Simulation summary

Crystal & Symmetry & Case & experiment & Method & Mean atomic volume [Å3/atom] \\
\hline
rutile-type zirconium dioxide & P4$_{2}$/mnm, #136 & - & ZrO2 (P21/c): volume = 11.88 Å³/atom (diffraction) & MACE-MPA-0+D3(BJ) (machine-learned potential) & 13.1 \\
AlInO$_{3}$ & R3c, #161 & - & - & LDA & 9.9 \\
IrCoNi$_{2}$Si$_{4}$ & Pm, #6 & -1.5% biaxial strain in the (001) plane & - & PBEsol & 12.2 \\
LaLu$_{3}$S$_{4}$ & Pm$\bar{3}$m, #221 & - & - & PBE & 21.2 \\
orthorhombic lanthanum manganite & - & -1.6% biaxial strain in the (001) plane & unstrained LaMnO3 (Pnma): volume = 12.12 Å³/atom (diffraction) & SevenNet-l3i5 (machine-learned potential) & 12.5 \\
Cd$_{5}$ZnO$_{6}$ & P$\bar{3}$m1, #164 & at 5 GPa & - & MACE-MPA-0+D3(BJ) (machine-learned potential) & 12.2 \\
Ti$_{2}$VCu$_{3}$ & P3m1, #156 & at 4 GPa & - & AM05 & 12.9 \\
CaZn$_{3}$O$_{4}$ & R3m, #160 & - & - & PBEsol & 13.1 \\